Computed values

When rhombohedral Bi2Se3 in R-3m is calculated with DFT-LDA, the cell volume per atom is 27.3 Å^3/atom. Experiment gives it a volume of 28.38 Å³/atom (diffraction).
We ran DFT (PBEsol) on TiZrO4 in Cm, monoclinic (+0.8% [010] uniaxial strain) and found that its cell volume per atom is 13.4 Å^3/atom.